Calculated properties

tin monoxide (space group Cmce, no. 64), at 2 GPa; HSE06+D3; calculated direct gap E_g,dir 2.326 eV; hole conductivity effective mass (directional harmonic mean) 0.721 mₑ; vs experimental value: SnO (P4/nmm) at ambient pressure: smallest direct gap = 2.5 eV
Ti5Co6Ta (space group Cmmm, no. 65); DFT-r2SCAN; total magnetic moment per atom 0.5 μB/atom
PbPt2SrGe (space group P4/nmm, no. 129); HLE17; DOS within ~0.2 eV of E_F 0.467 states/eV per atom
beta-PbO (space group Pbcm), +2% uniaxial strain along [010], other dimensions held; DD-RSH-CAM; calculated direct gap E_g,dir 3.654 eV; median of the energy distribution of optical transitions 6.428 eV; vs experimental value: unstrained PbO (P4/nmm): smallest direct gap = 2.84 eV (300 K, optical absorption)
Cu8Pd (space group I4/mmm, no. 139), uniaxial [001] strain of +1.2%; DFT-r2SCAN; strain averaged over the two transverse directions -0.486 %
BaYSe2F (space group P4/mmm); DFT-r2SCAN; mean atomic volume 27 A^3/atom
FeNiAg2 (space group P4mm); PBEsol+DMFT; max. long-lived d moment (PM state) 2.491 μB; instantaneous d-shell moment (maximum over sites) 2.707 μB
AgHg2GaTe4 (space group I-4); MACE-MPA-0 (machine-learned potential); mean atomic volume 35 A^3/atom
SnF3Br (space group Pmmn, no. 59); PET-MAD-S 1.6+D3(BJ) (machine-learned potential); E_f -2.1 eV per atom
hexagonal Sb2Te (space group P-3m1, no. 164), uniaxial [11-20] strain of -3%; r2SCAN+D3(BJ); mean atomic volume 32 A^3/atom
magnesium sulfide (space group P3m1, no. 156); DFT-PBEsol; lowest optical phonon frequency at Γ (imaginary shown as negative) 19.76 cm^-1; direction-averaged optical dielectric constant 4.118; n_avg (long-wavelength limit, mean over directions) 2.029; birefringence n_∥ − n_⊥ relative to the optic axis 0.007; vs experimental value: MgS (B1, Fm-3m): refractive index = 2.271 (at 589 nm); MgS (rock-salt, Fm-3m): electronic permittivity = 5.11
CuRhLa2Ge4 (space group Amm2, no. 38); DFT-PBEsol; cell parameter a 4.305 Å; lattice parameter b 4.320 Å; cell parameter along the c axis 17.08 Å; mass density 7.682 g/cm^3; mean nearest-neighbour (NN) spacing 2.610 Å